First-principles data

w-boron nitride, (101̄0)-plane biaxial strain: -2% by non-SCC DFTB (tight binding) (remark: without LO-TO splitting) => top optical phonon 1010 cm-1; vs experimental value: unstrained BN (hexagonal, AA' stacking, P63/mmc): highest zone-centre phonon = 1366 cm⁻¹ (Raman spectroscopy)
Mn3Rh3Sn2 (P4mm) by PET-OMat-S (machine-learned potential) (remark: without LO-TO splitting) => top optical phonon 229 cm-1
ordered SnS₀.₂₅Se₀.₇₅ (P4/mmm), fixed Pb₄SSe₃ cell by DFT (PBEsol) (remark: without LO-TO splitting) => top optical phonon 151 cm-1
C₂SiV (P3m1) by PET-MAD-S 1.6 (machine-learned potential) (remark: without LO-TO splitting) => top optical phonon 841 cm-1